At the HISS level, intermetallic Ti5Al (Cmmm) shows a computed E_g of 0.00 eV.

At the rVV10 level, the tungsten titanium molybdenum telluride WTiMo2Te8 (Pmm2) (at 0.5 GPa) shows a computed E_g of 0.00 eV.

At the PBEsol level, the cesium rubidium magnesium antimonide CsRbMg2Sb2 (P4mm) shows a computed E_g of 0.93 eV.

According to MS2, InAl2P2As (I-4m2) (-3.6% uniaxial strain along [110]) has a computed E_g of 1.48 eV.

At the HSE12 level, cadmium metastannate (CdSnO3) (P2_1/m) shows a computed E_g of 2.91 eV. In the lab, CdSnO3 (Pnma) shows a band gap of 3.0 eV (powder).

According to LDA, Ti3VCN3 (Pmm2) has a computed E_g of 0.00 eV.

At the PBEsol level, the hafnium tin lead arsenide Hf4SnPbAs6 (I-42m) (+1.6% biaxial strain in the (100) plane, other dimensions held) shows a computed E_g of 0.00 eV.

At the mTASK level, GaCl2Br (C2/m) (at 6 GPa) shows a computed E_g of 5.46 eV.

At the HSE06 level, In4BAs2PSb2 (Cm) (-1.6% biaxial strain in the (001) plane) shows a computed E_g of 0.41 eV.

According to LDA, Hf2CoCuGe2 (P3m1) has a computed E_g of 0.00 eV.

At the HSE06 level, intermetallic Mg2Rh3In (Cmmm) (-2.25% uniaxial strain along [100]) shows a computed E_g of 0.00 eV.

According to HSE06, SrCaMgAsSb (Cmc21) has a computed E_g of 1.60 eV.

At the AM05 level, the rubidium potassium aluminum fluoride RbKAlF5 (Pmmm) (+4.5% shear strain between [010] and [100]) shows a computed E_g of 6.62 eV.

At the HSE06 level, MgMoO4 (Cmcm) shows a computed E_g of 5.44 eV. Measurements on MgMoO4 (C2/m) find an optical gap of 4.97 eV (the energy at which the edge's Urbach tails converge, from 100 to 500 K, by optical absorption, on a single crystal).

At the HSE06 level, Ta3Ge2Si4 (C222) shows a computed E_g of 0.00 eV.

According to HSEsol, the barium copper gallium germanide BaCuGaGe2 (I-4m2) has a computed E_g of 0.00 eV.

At the HSE06 level, the zirconium titanium silicide ZrTi3Si4 (Pm) shows a computed E_g of 0.00 eV.

At the B1WC level, the lithium cadmium iodide Li2CdI4 (P-42m) (+1.2% biaxial strain in the (001) plane) shows a computed E_g of 3.58 eV.

At the PBEsol+DMFT level, wolframite-type nickel molybdate (P2/c) (+1.2% uniaxial strain along [100]) (remark: not the ground state) shows a computed E_g of 2.61 eV. In the lab, unstrained NiMoO4 (P2/c) shows a band gap of 1.7 eV (polycrystal, 295 K, optical reflectance edge).

At the DD-RSH-CAM level, Rb2TiCl4Br2 (I4/mmm) shows a computed E_g of 5.12 eV.

At the HSE06+D3(BJ) level, HfMo3S5Te3 (P3m1) shows a computed E_g of 0.00 eV.

According to HSE06, PbCd3S4 (Cm) (on the lattice of PbCd3Se4) has a computed E_g of 1.75 eV.

At the HSE06 level, the sodium indium sulfide NaInS2 (P-3m1) shows a computed E_g of 2.98 eV. As measured, NaInS2 (R-3m) has a band gap of 2.3 eV.

According to HSE06, SrAu2As2 (I4/mmm) (on the lattice of SrPd2As2) has a computed E_g of 0.00 eV.